PBE gives tetragonal HfO6Sr2Zr [I4/m] a cell length a of 5.797 Å, a c-axis lattice parameter of 8.364 Å, a ρ of 6.391 g/cm^3 and an average nearest-neighbor distance of 2.197 Å. PBE gives monoclinic GeO7SiY2 [Cm] (+0.75% uniaxial strain along [001]) a theoretical minimum direct band gap of 4.402 eV. LDA gives tetragonal BaCaOSe [P4/mmm] (at 4.5 GPa) (remark: doubtful) a harmonic mean of the directional hole effective masses of 0.996 m₀. SevenNet-l3i5 (machine-learned potential) gives Cs2SnGeI6 [P4/m] (-2% uniaxial strain along [001]) an E_strained − E_unstrained of 1.788 meV per atom and a tension-positive uniaxial stress of -0.670 GPa. GW (G₀W₀@PBE) predicts that rock-salt FLi (-0.5% uniaxial strain along [001]) has a theoretical Eg of 13.31 eV. Experimentally, unstrained FLi (Fm-3m) has a band gap of 13.6 eV (direct). HSE06@PBE gives orthorhombic Na2NbO6Ta [Pmm2] (at 12 GPa) a theoretical Eg of 3.97 eV. HSE06@PBE gives hexagonal MoSSe [P-6m2] (+1.5% biaxial strain in the (0001) plane, other dimensions held) a theoretical minimum direct band gap of 1.857 eV. PBEsol gives InSb-I (remark: without LO-TO splitting) an ω_max(Γ) of 175 cm⁻¹. Measurements on InSb (F-43m) find a highest zone-centre phonon of 180 cm⁻¹ (zinc blende, Raman spectroscopy). SevenNet-l3i5 (machine-learned potential) gives orthorhombic O8SiZr3 [Amm2] an average volume per atom of 11.4 Å³ per atom. r2SCAN predicts that monoclinic ordered IrGe0.5Si0.5 [P21/m] has a density of states within about 0.2 eV of the Fermi energy of 0.479 states/eV per atom. PET-MAD-S 1.6 (machine-learned potential) gives tetragonal AgBaIn2Ir [I4mm] (remark: without LO-TO splitting) an ω_max(Γ) of 162 cm⁻¹. PBE gives hexagonal AuBiS2 [P-6m2] an average volume per atom of 28.8 Å³ per atom.